chalcopyrite CdSnSb2, +1.2% (100) biaxial strain by PET-MAD-S 1.6+D3(BJ) (machine-learned potential) => energy relative to the unstrained cell 1.352 meV/atom, mean in-plane stress, positive in tension 0.560 GPa
BaIrNiCu (No. 160), -0.8% (0001) biaxial strain by HISS => calculated band gap 0.00 eV
LiMgSc2Pt2 (No. 2) by rev-vdW-DF2 => density of states within about 0.4 eV of the Fermi level 0.615 states/eV per atom
sulfur(IV) oxide (No. 19), sheared by +4.5% between the [001] and [010] axes by r2SCAN+D3(BJ) (remark: without LO-TO splitting) => highest zone-center phonon 1334 cm-1 [lab value: unstrained SO2 (Aea2): highest zone-centre phonon = 1322 cm⁻¹ (infrared absorption)]
silver aluminum diselenide (No. 115), -1.5% (001) biaxial strain by r²SCAN => energy relative to the unstrained cell 2.427 meV/atom, mean in-plane stress, positive in tension -1.056 GPa
GeSn9 (R3m), +1.5% biaxial strain in the (0001) plane by r²SCAN => lattice constant a 4.656 Å, lattice constant c 55.70 Å, density 5.434 g/cm³, mean distance to the nearest neighbour 2.804 Å, shortest distance from Ge to its first shell of neighbours 2.668 Å, longest distance from Ge to its first shell of neighbours 2.792 Å
C54 titanium digermanide (No. 70) by HSEsol => density of states within about 0.2 eV of the Fermi level 0.258 states/eV per atom
GdTeF (P4/nmm) by B3LYP => largest spin moment on one atom 6.868 μB